DFT results

Task: estimate the SevenNet-0 (machine-learned potential) result for NbOTe (Cmmm).
Answer: E_form -1.26 eV/atom

Q: What does DFT-PBE give for Ba₂InNbO₆ (P4/mmm)?
A: The E_form is -2.55 eV/atom.

Task: estimate the DFT-PBE result for Sr2SnTiO6 (Fm-3m).
Answer: direction-averaged hole mass m_h (harmonic mean) 1.146 mₑ

Task: estimate the SevenNet-0 (machine-learned potential) result for Pt₈Ga₂Te (P4/mmm).
Answer: volume per atom 16.7 Å³/atom

Q: What does DFT-PBE give for Zr₅C₂N₃ (C2/m) (-0.75% [100] uniaxial strain)?
A: The density of states within about 0.2 eV of the Fermi energy is 0.278 states/eV per atom.

Q: What does PBE+D3(BJ) give for InTe (C2/m) (-4.5% isotropic strain within the (001) plane)?
A: The lowest zone-center optical phonon frequency (negative if imaginary) is 50.10 1/cm.

Q: What does PBE+D3(BJ) give for PbSb2O6-type SrSb2O6 (P-31m) (-3% uniaxial strain along [0001], other dimensions held)?
A: The total energy per atom referenced to zero strain is 3.948 meV atom⁻¹ and the uniaxial stress σ (positive in tension) is -2.804 GPa.

Q: What does MACE-MPA-0+D3(BJ) (machine-learned potential) give for SrBaHf₂O₆ (P4/mmm)?
A: The volume per atom is 14.3 Å³/atom.

Q: What does vdW-DF-cx give for Al3As2Sb (P3m1)?
A: The electron effective mass m* is 0.10 mₑ.

Q: What does hybrid DFT (HSE06) give for Ru4GeSi3 (P21) (at 10 GPa) (remark: doubtful: the step to a band edge, which was taken from another method's bands, may not hold here)?
A: The computed electronic band gap is 0.64 eV.

Experiment gives SrCoO3 (Pm-3m) a net moment of 0.5 μB/atom (on a bulk sample).
Task: estimate the DFT-PBEsol result for perovskite SrCoO₃ (under biaxial strain of +1% in the (001) plane, other dimensions fixed).
Answer: magnetic moment per atom 0.48 Bohr magnetons per atom

Q: What does GLLB-SC give for WMoO₆ (Pm) ([100], [010] shear strain component = +2.25%)?
A: The computed lowest direct bandgap is 3.675 eV.

Task: estimate the DFT-PBE result for TiVO₄ (I4̄m2) (initialized in the I4̄m2 phase).
Answer: density of states within about 0.2 eV of the Fermi energy 0.549 states/eV per atom, spin polarization P close to the Fermi level 95.44 % and max. atomic spin moment m_s 0.977 Bohr magnetons

Q: What does DFT-PBEsol give for CuAsF4 (Cmmm) (at 8 GPa)?
A: The volume per atom is 12.1 Å³/atom.

Task: estimate the DFT-PBEsol result for GeHf₅N₈ (Pm).
Answer: density ρ 8.510 g cm⁻³, mean NN distance 1.992 Å, a-axis length 7.977 Å, b lattice parameter 3.470 Å, length of lattice vector c 8.480 Å and angle β between the conventional lattice vectors a and c 116.4 °

Q: What does DFT-PBEsol give for TiMo (Pm3̄m)?
A: The density of states within about 0.2 eV of the Fermi energy is 1.671 states/eV per atom and the Fermi velocity averaged over the Fermi surface is 4.308 10⁵ m/s.

Task: estimate the SCAN result for an ultrathin sheet of Hf₂ZrS₅Se.
Answer: E_vac − E_CBM 5.14 eV

Q: What does DFT-PBE give for Ti₃NiSi₄ (Pm) (under 7.5 GPa pressure)?
A: The density of states at the Fermi energy is 0.481 states/eV per atom.

In the lab, MgSiO3 (Pbca) shows a volume of 10.41 Å³/atom (diffraction).
Q: What does optB88-vdW give for high-temperature clinoenstatite (MgSiO₃)?
A: The volume per atom is 11.0 Å³/atom.

Q: What does DFT-PBEsol give for Al₄AsSb₃ (Amm2)?
A: The incompressibility is 57 GPa.

Task: estimate the DFT-PBEsol result for FeCo₂ (R3m) (under biaxial strain of +3% in the (101̄0) plane, other dimensions fixed).
Answer: average in-plane stress (tensile positive) 10.70 GPa

Q: What does MACE-MPA-0 (machine-learned potential) give for Mn₃Fe₃GaGe (P4mm) (+1.5% isotropic strain within the (001) plane)?
A: The total energy per atom referenced to zero strain is 1.277 meV atom⁻¹ and the average in-plane stress (tensile positive) is 1.029 GPa.

Q: What does PBE+D3(BJ) give for Nb₂Se₃Te (P3̄m1) (P3̄m1 ordering, 20% unlike pairs)?
A: The density ρ is 7.094 g cm⁻³, the mean NN distance is 2.623 Å, the a-axis length is 3.466 Å and the length of lattice vector c is 24.76 Å.

Q: What does DFT (r2SCAN) give for 2H-SiGe?
A: The longitudinal sound velocity v_l (polycrystalline) is 6.611 km s⁻¹, the speed of sound (shear waves, polycrystal) is 4.030 km s⁻¹ and the elastic-constant Debye temperature T_D is 477.4 K.